the ordered Mg0.5Zn0.5Te (11-20) surface [R3m] (4.4 Å thick film) was studied in PBE0@PBE, where its theoretical band gap equals 4.13 eV.
Within HSE06+D3(BJ), Ca12N4As3P [Pm] is found to have a theoretical band gap of 1.80 eV.
Within DFT (PBE), the (100) face of MnRuP2 (manganese ruthenium phosphide) [Pmn2_1] (8.9 Å thick film) (remark: doubtful) is found to have a theoretical band gap of 0.00 eV.
Y4Hf3SnO14 [R-3m] was studied in DFT-LDA, where its theoretical band gap equals 3.49 eV.
Within DFT-LDA, a 2D form of MoSeTe [P6_3mc] (1 monolayer) is found to have a theoretical band gap of 1.34 eV.
Sn3Si2GeC6 [Cm] was studied in GW (G0W0@PBE), where its theoretical band gap equals 1.55 eV.
Within HSE06@PBE, ordered MgGe0.5Sn0.25Si0.25N2 [P1] is found to have a theoretical band gap of 3.68 eV.
Within DFT-LDA, ordered Sn0.5Ge0.5O2 [Cmmm] is found to have a theoretical band gap of 1.00 eV.
Within SCAN, the aluminium nitride (110) surface [F-43m] (7.8 Å thick film) is found to have a theoretical band gap of 2.71 eV. Measurements on bulk AlN (zinc blende, F-43m) find a band gap of 5.34 eV (indirect).
ZrSn3Se7S [Cm] was studied in r2SCAN meta-GGA, where its theoretical band gap equals 0.52 eV.
ordered Hf0.5Ti0.5O2 [P2_1] was studied in HSE06 hybrid DFT, where its theoretical band gap equals 4.08 eV. In experiments on Hf0.5Ti0.5O2 (orthorhombic, Pbcn), the optical gap is 3.42 eV (nanostructure, nanocrystalline sputtered film, allowed indirect transition, optical transmission).
Within r2SCAN+D3(BJ), a 2D form of ordered In0.5Ga0.5S [R3m] (thickness of 4 layers) is found to have a theoretical band gap of 1.05 eV.
A 2D form of boron nitride [P-6m2] (thickness of 4 layers) was studied in HSE06@PBE, where its theoretical band gap equals 5.64 eV. Experiment gives BN (P-6m2) an optical gap of 5.83 eV (film, 1 layer, UV-vis absorption).
Within DFT-LDA, the (0001) face of Pt-Ni compound Pt2Ni [P-3m1] (19.4 Å thick film) is found to have a theoretical band gap of 0.00 eV.
the B27 titanium monosilicide (100) surface (12.9 Å thick film) was studied in DFT (PBEsol), where its theoretical band gap equals 0.00 eV. As measured, bulk TiSi (Pnma) has a band gap of 0 eV (metallic, no gap).
Within PBE0@PBE, a 2D form of α-plumbous oxide [P4/nmm] (thickness of 5 layers) is found to have a theoretical band gap of 2.95 eV. In the lab, bulk PbO (tetragonal, P4/nmm) shows a band gap of 1.9 eV (indirect).
Within DFT (PBEsol), the (001) surface of WAl12 [Im-3] (3.8 Å film) is found to have a theoretical band gap of 0.00 eV.
Within HSE06@PBE, alpha-gallium sesquioxide [R-3c] is found to have a theoretical band gap of 4.41 eV. In the lab, it shows a band gap of 5.1 eV (α, corundum).
Na2PdF4 (sodium palladium fluoride) [P2_1/c] was studied in r2SCAN meta-GGA, where its theoretical band gap equals 1.55 eV.
Within PBE+D3(BJ), Zn3GaAlN4 (zinc gallium aluminum nitride) [Cc] is found to have a theoretical band gap of 0.94 eV.
CsKBa4As2Br4 [Imm2] was studied in DFT (PBE), where its theoretical band gap equals 1.11 eV.
LaYScAlO6 [I-4] was studied in vdW-DF-cx, where its theoretical band gap equals 3.52 eV.
ordered In0.5Ga0.25Al0.25N [Pm] was studied in HSE06@PBE, where its theoretical band gap equals 1.81 eV.
Within DFT (PBEsol), the niobium hemicarbide (11-20) surface [P-3m1] (7.8 Å thick film) is found to have a theoretical band gap of 0.00 eV. As measured, bulk NbC0.5 (alloy, orthorhombic) has a band gap of 0 eV (a metal, no gap).